When AgTl2CrCl6 (C2/m) is calculated with r2SCAN+rVV10, the largest atomic spin magnetic moment is 2.826 μB.

We ran r2SCAN+rVV10 on the (010) surface of La2NiRuO6 (P21/c) (5.6 Å film) and found that its largest atomic spin magnetic moment is 1.563 μB.

We ran DFT (PBEsol) on Pd on the Co site (site 3 of 3) in tetragonal Mn3Co4Pt (P-4m2) (1 in 16) (remark: doubtful) and found that its largest atomic spin magnetic moment is 2.862 μB.

We ran HSE06 hybrid DFT on rhombohedral SmOF and found that its largest atomic spin magnetic moment is 4.933 μB.

When Co2B2O5 (P-1) is calculated with DFT (PBEsol), the largest atomic spin magnetic moment is 2.539 μB.

When Rb4RhO4 (C2/m) is calculated with DFT (PBEsol), the largest atomic spin magnetic moment is 1.538 μB and the median optical transition energy is 5.183 eV.

We ran PBEsol+SOC on a sheet of CoFCl (P21/m) (1 layer) and found that its largest atomic spin magnetic moment is 2.576 μB and its largest orbital moment magnitude on any atom is 0.229 μB.

When In on the Pt site in rhombohedral Ba4PtO6 (R-3c) (1 in 4) is calculated with TASK, the largest atomic spin magnetic moment is 0.130 μB.

When W on the Ge site in thortveitite-type Sc2Ge2O7 (C2/m) (1 in 6) is calculated with DFT (PBEsol) (remark: doubtful: two programs disagree under PBEsol), the largest atomic spin magnetic moment is 0.803 μB.

We ran HSEsol on tetragonal MgMnSi(100) (P4/nmm) (7.6 Å film) (remark: doubtful: the result may owe much to the strain of another method's geometry) and found that its largest atomic spin magnetic moment is 3.703 μB.

We ran mBEEF on monoclinic CrPO5 (Cc) and found that its largest atomic spin magnetic moment is 1.184 μB.

When monoclinic CaFeO2Cl(100) (C2/m) (14.1 Å film) is calculated with r2SCAN meta-GGA (remark: not the ground state), the largest atomic spin magnetic moment is 3.941 μB.

When rhombohedral FeZnSn2O6 (R3) is calculated with HSE06 hybrid DFT, the largest atomic spin magnetic moment is 3.682 μB.

We ran BEEF-vdW on AgCuFe2O4 (P-6m2) (remark: doubtful: the moment doesn't fit the electron count, so bands are partly filled on this k-mesh) and found that its largest atomic spin magnetic moment is 3.945 μB.

When the (11-20) surface of InMnGaF6 (P312) (5.4 Å film) is calculated with HISS, the largest atomic spin magnetic moment is 4.366 μB.

We ran BLYP+U+D3(BJ) on a free-standing 2D crystal of orthorhombic HoSI (Pmmn) (1 layer) and found that its largest atomic spin magnetic moment is 3.987 μB.

When tetragonal Ba2SrMnS4O2 (I4/mmm) is calculated with HSE06 hybrid DFT, the largest atomic spin magnetic moment is 2.579 μB.

We ran OFR2 on triclinic Cu10In5B5AsS19 (P1) and found that its largest atomic spin magnetic moment is 0.141 μB.

When hexagonal Mn2IrN(11-20) (P-6m2) (11.9 Å film) is calculated with HSEsol, the largest atomic spin magnetic moment is 3.831 μB.

When a neutral Hf interstitial in MgHfO3 (R-3) (40-atom cell) is calculated with r2SCAN+D3(BJ) (remark: doubtful: differences from other cells or methods may come from unequal k-meshes, smearings or other settings), the largest atomic spin magnetic moment is 0.482 μB.

As measured, CsNiF3 (P63/mmc) has an ordered moment of 2.26 μB (for Ni, neutron diffraction). We ran r2SCAN meta-GGA on rhombohedral CsNiF3 (R3m) and found that its largest atomic spin magnetic moment is 1.738 μB.

When As substituting for O (5-fold site) in Cs3ReO4 (Imm2) (6.25% As) is calculated with DFT (PBEsol) (remark: doubtful: differences from other cells or methods may come from unequal k-meshes, smearings or other settings), the largest atomic spin magnetic moment is 0.333 μB.

We ran WC on monoclinic Na3VBr6 (C2) and found that its largest atomic spin magnetic moment is 1.966 μB.

We ran HSE12s on tetragonal CaCo2B2N(100) (I4/mmm) (3.4 Å film) and found that its largest atomic spin magnetic moment is 1.945 μB.

We ran r2SCAN meta-GGA on a neutral Rh-on-Ni antisite (site 3 of 3) in Fe4RhNi3 (Pmma) (32-atom cell) and found that its largest atomic spin magnetic moment is 3.165 μB.

When Mo on the Nb site in cubic BaNbO3 (1 in 8) is calculated with HSE06 hybrid DFT, the largest atomic spin magnetic moment is 2.129 μB.

When the (100) surface of Co3Cu4 (I4mm) (5.0 Å film) is calculated with r2SCAN meta-GGA, the largest atomic spin magnetic moment is 2.066 μB.

We ran HSE06 hybrid DFT on orthorhombic Ba2SrLaRuZnO8 (Amm2) and found that its largest atomic spin magnetic moment is 2.098 μB.

We ran HSE06 hybrid DFT on tetragonal KNaGdTaO5 (P4/nmm) and found that its largest atomic spin magnetic moment is 6.955 μB.

We ran HSE06+D3(BJ) on a free-standing 2D crystal of tetragonal UNI (P4/nmm) (2 layers) and found that its largest atomic spin magnetic moment is 1.620 μB.

When N on the O site (next to 1 As and 3 H) in monoclinic NaH4AsO5 (P21/m) (5% N) is calculated with r2SCAN+SOC (remark: doubtful: the cells may differ in a second way, such as a distortion that only some of them made, so their differences needn't come from the stated change), the largest atomic spin magnetic moment is 0.489 μB.

We ran mBEEF on rhombohedral Ca3CoMnO6 (R-3c) and found that its largest atomic spin magnetic moment is 2.701 μB.